{"formula": "cubic thallium indium diselenide (TlInSe2)", "sg": "#227", "xc": "DFT-r2SCAN", "calculated energy gap [eV]": 0.6, "experiment": "TlInSe2 (I4/mcm): band gap 1.22 eV (single crystal, 300 K, indirect)"}
{"formula": "trigonal KSc4B4O2N", "sg": "#164", "xc": "DFT-r2SCAN", "calculated energy gap [eV]": 0.0}
{"formula": "rhombohedral TlBiTeSe", "sg": "#160", "xc": "HSE06+D3", "calculated energy gap [eV]": 0.5}
{"formula": "rhombohedral NaYAg3Sc3Se8", "sg": "#166", "xc": "DFT-HSE06", "calculated energy gap [eV]": 2.1}
{"formula": "monoclinic SbAsTe3", "sg": "#12", "xc": "DFT-HSE06", "calculated energy gap [eV]": 0.8}
{"formula": "triclinic Nd2Zr3O9", "sg": "#2", "xc": "DFT-HSE06", "remark": "4f levels left out", "calculated energy gap [eV]": 5.5}
{"formula": "trigonal CdZnMo2N4", "sg": "#164", "xc": "HSE06 with spin-orbit coupling", "calculated energy gap [eV]": 0.3}
{"formula": "orthorhombic ZnGaPS", "sg": "#25", "xc": "DFT-HSE06", "calculated energy gap [eV]": 1.7}
{"formula": "LiC5", "sg": "C2/m", "xc": "DFT-r2SCAN", "calculated energy gap [eV]": 0.0}
{"formula": "SrTaNbO4", "sg": "Pmc21", "xc": "DFT-HSE06", "calculated energy gap [eV]": 1.9}
{"formula": "rhombohedral Zn3BeSi2O8", "sg": "#146", "xc": "DFT-HSE06", "calculated energy gap [eV]": 5.3}
{"formula": "tetragonal HfTa2Nb4", "sg": "#139", "xc": "DFT-r2SCAN", "calculated energy gap [eV]": 0.0}
{"formula": "rhombohedral LuCo4Sn3Sb9", "sg": "#146", "xc": "DFT-HSE06", "calculated energy gap [eV]": 0.1}
{"formula": "rhombohedral GaAlSb2", "sg": "#160", "xc": "HSE06+D3", "calculated energy gap [eV]": 1.2}
{"formula": "silicon-I", "xc": "DD-RSH-CAM", "calculated energy gap [eV]": 1.1, "experiment": "band gap 1.12 eV (diamond cubic, 300 K, absorptance spectroscopy with Tauc analysis)"}
{"formula": "monoclinic Na4NiO3", "sg": "#9", "xc": "r2SCAN+U", "calculated energy gap [eV]": 1.8}